Computed values

Cd$_{2}$RhMn (space group Fm-3m), at 4.5 GPa / SevenNet-0 (machine-learned potential) / volume 16.6 Å³ per atom
rutile tin dioxide, -2.4% isotropic strain within the (110) plane / GGA-PBEsol / volume 11.7 Å³ per atom [experimental value: unstrained SnO2 (P42/mnm): volume = 11.91 Å³/atom (diffraction)]
RuPtS4 (space group Cmmm) / GGA-PBEsol / volume 17.5 Å³ per atom
CdSn$_{2}$MgS$_{4}$ (space group Cmmm), at 8 GPa / PET-OMAD-S (machine-learned potential) / volume 19.2 Å³ per atom
SnCuBaO$_{4}$ (space group I4mm), at 8 GPa / CHGNet 0.3.0 (machine-learned potential) / volume 13.4 Å³ per atom
Cd5SSe2Te2 (space group Imm2) / PET-OMAD-S+D3(BJ) (machine-learned potential) / volume 28.7 Å³ per atom
Li2CdZnF6 (space group R3), -1.5% biaxial strain in the (11-20) plane / vdW-DF2 / volume 11.5 Å³ per atom
Zn$_{4}$Mg$_{2}$S$_{3}$Se$_{3}$ (space group P3m1) / GGA-PBEsol / volume 21.8 Å³ per atom
ScInN$_{2}$ (space group Pna2$_{1}$), +1.2% axial strain in the [100] direction / GGA-PBEsol / volume 14.8 Å³ per atom
cubic rubidium germanium iodide / rVV10+SOC / volume 41.6 Å³ per atom [experimental value: volume = 43.07 Å³/atom (diffraction)]
tetragonal indium sulfide / MACE-MPA-0+D3(BJ) (machine-learned potential) / volume 23.6 Å³ per atom [experimental value: volume = 23.49 Å³/atom (293 K, diffraction)]
Sn$_{3}$TiS$_{3}$Se$_{5}$ (space group P3m1), -0.5% isotropic strain within the (0001) plane / PBE+D3(BJ) / volume 23.2 Å³ per atom